DFT results

When LuCuZnSe3 in R3m is calculated with r2SCAN meta-GGA, the energy of formation is -1.2 eV/atom.
We ran r2SCAN meta-GGA on the Ti<sub>3</sub>Ge(112) surface in I4/mmm and found that its surface energy is 1.8 J/m2.
We ran r2SCAN meta-GGA on Ba<sub>11</sub>PbBi<sub>8</sub>W<sub>4</sub>O<sub>36</sub> in P1 and found that its energy of formation is -2.3 eV/atom.
We ran r2SCANh on Bi3ThGe5BO18 in P1 and found that its volume is 14 Å³/atom.
When PdSbO<sub>4</sub> in I4<sub>1</sub>md is calculated with r2SCAN meta-GGA, the density is 6.99 g/cm³, the energy above competing phases is -2 meV/atom, the cohesive energy is 4.05 eV/atom and the states at Fermi level is 0.12 per eV per atom.
We ran r2SCAN meta-GGA on Cs2PtI6 in Fm-3m and found that its computed band gap is 0.8 eV. When it is measured, the band gap is 1.3 eV (powder, experimental gap).
When ScW<sub>4</sub>N<sub>6</sub> in P-31m is calculated with r2SCAN meta-GGA, the net moment is 0.0 μB/atom.
When the mercury scandium sulfide HgSc2S4 in Fd-3m is calculated with HSE06 hybrid DFT, the computed band gap is 1.1 eV.
When SrLaAlGeO<sub>6</sub> in R3 is calculated with HSE06 hybrid DFT, the computed band gap is 5.2 eV.
When Lu2Y2ScGe3 in R-3m is calculated with r2SCAN meta-GGA, the volume is 23 Å³/atom.
We ran r2SCAN meta-GGA on the (111) surface of Nb4CoGa in P4/mcc (no spin) and found that its work function is 4.0 eV.
When the Li<sub>3</sub>I<sub>2</sub>Br(001) surface in Cmc2<sub>1</sub> is calculated with r2SCAN+rVV10, the surface energy is 0.3 J/m2.
We ran r2SCAN meta-GGA on the Ni<sub>6</sub>GeB<sub>2</sub>(110) surface in Immm (no spin) and found that its surface energy is 1.9 J/m2.
We ran r2SCAN meta-GGA on LiLa<sub>2</sub>S<sub>3</sub> in P-3m1 and found that its density is 4.40 g/cm³, its cohesive energy is 5.23 eV/atom and its states at Fermi level is 0.282 per eV per atom.
We ran r2SCAN+U on Ba4CaLaFe6O16 in Pmmm and found that its computed band gap is 0.0 eV.
When MgZrTa<sub>2</sub>O<sub>8</sub> in C2/c is calculated with r2SCAN, of the electrons alone, at long wavelengths, the refractive index is 2.111 and the birefringence is 0.099.